DFT results

monoclinic ZnCdHg4S2Se4 (#8) / PET-OMat-S (machine-learned potential) / atomic volume 28 Å³/atom
Pb3O4 (P42/mbc), +2% biaxial strain in the (100) plane / r2SCAN meta-GGA / atomic volume 19 Å³/atom; vs experimental value: unstrained Pb3O4 (P42/mbc): volume 18.20 Å³/atom (293 K, diffraction)
tetragonal ScCoGa5 intermetallic (#123) / DFT (PBEsol) / density of states N(E) averaged over approximately EF ± 0.2 eV 0.286 states/eV per atom
cubic Co4P6N12S (#217) / HSE06 hybrid DFT (remark: not the ground state) / largest atomic spin magnetic moment 2.662 μB
tetragonal iron zinc silicide (Fe2ZnSi) (#123), +3% [001] uniaxial strain / DFT-LDA / density of states N(E) averaged over approximately EF ± 0.2 eV 0.973 states/eV per atom / Fermi-surface average of vF 2.712 10⁵ m/s / spin polarization near the Fermi level -60.58 % / largest atomic spin magnetic moment 0.667 μB / spin-orbit-induced magnetic anisotropy energy (positive for an easy axis) 0.032 meV atom⁻¹ / Ku 0.459 MJ/m³
TaMo2PtSe8 (P2/m) / rev-vdW-DF2 / E_form -0.4 eV/atom
tetragonal Mg3Cu4Al intermetallic (#139) / DFT (PBEsol) (remark: without LO-TO splitting) / highest-frequency Γ mode without LO–TO splitting 314 cm-1
RaAgSF (P4/nmm), +3% uniaxial strain along [001], other dimensions held / HSE06 hybrid DFT / computed minimum direct energy gap 2.180 eV / hole effective mass (harmonic mean over directions) 0.823 m_e / energy difference ΔE with respect to the unstrained lattice 3.865 meV atom⁻¹ / uniaxial stress (tension positive) 1.955 GPa
RuIrO4 (Cmmm) / r2SCAN meta-GGA / atomic volume 11 Å³/atom
monoclinic K2SnSeTe (#11), +1.5% [010] uniaxial strain / HSE06 hybrid DFT / computed minimum direct energy gap 1.535 eV / energy difference ΔE with respect to the unstrained lattice 0.770 meV atom⁻¹ / uniaxial stress (tension positive) 0.464 GPa
UPd2Si2 (I4/mmm), +3.6% biaxial strain in the (001) plane / DFT-LDA (remark: doubtful: the result may have an error that comes from the set-up or the analysis) / largest atomic spin magnetic moment 1.841 μB; vs experimental value: unstrained UPd2Si2 (ThCr2Si2 type, I4/mmm): ordered moment 1.9 μB (for U, 8 K, elastic neutron scattering)
TiPtSi2 (Pmmm), -2% uniaxial strain along [010] / r2SCAN meta-GGA / atomic volume 14 Å³/atom
orthorhombic Ni3Fe intermetallic (#59), (001) in-plane biaxial strain of -3% / GAM / magnetization M 1.2 μB/atom; vs experimental value: unstrained Ni3Fe (Pm-3m): saturation moment per atom 1.183 μB (magnetic induction)
tetragonal In6GaBi intermetallic (#123) / r2SCAN meta-GGA / density of states N(E) averaged over approximately EF ± 0.2 eV 0.444 states/eV per atom
trigonal Mg2Cd6S7Se (#156) / DFT (PBEsol) / hole effective mass (harmonic mean over directions) 0.446 m_e / median optical transition energy E_med 5.686 eV
monoclinic Rb2Ge2Se5 (#14), in the K2Ge2Se5 lattice / r2SCAN meta-GGA (remark: doubtful) / hole effective mass (harmonic mean over directions) 5.038 m_e
In3P2As (P-4m2), P-4m2 order with 44% unlike pairs / PET-OMAD-S (machine-learned potential) / E_form -0.2 eV/atom
rhombohedral Co2Pt2Ni3 intermetallic (#166), uniaxially strained by -3.6% along [1-100], zero transverse strain / r2SCAN meta-GGA / density of states N(E) averaged over approximately EF ± 0.2 eV 1.003 states/eV per atom / spin polarization near the Fermi level -71.49 % / largest atomic spin magnetic moment 2.025 μB / energy difference ΔE with respect to the unstrained lattice 22.67 meV atom⁻¹ / uniaxial stress (tension positive) -17.42 GPa
tetragonal Fe7Co5PtNi intermetallic (#99) / PET-OMat-S (machine-learned potential) / E_form 0.0 eV/atom
trigonal Hf3SSe2Te3 (#156) / rev-vdW-DF2 / computed band gap Eg 0.0 eV
trigonal Lu2S2Te (#164) / SOGGA / atomic volume 24 Å³/atom
CaRh3Ga2 (P6/mmm) / PET-MAD-S 1.6 (machine-learned potential) / E_form -0.7 eV/atom
PbZn5S6 (P3m1) / DFT-LDA (remark: doubtful: it includes the strain energy of another functional's geometry) / E_form -0.8 eV/atom
monoclinic Sc2BiSbSe6 (#8) / r2SCAN meta-GGA / computed minimum direct energy gap 1.261 eV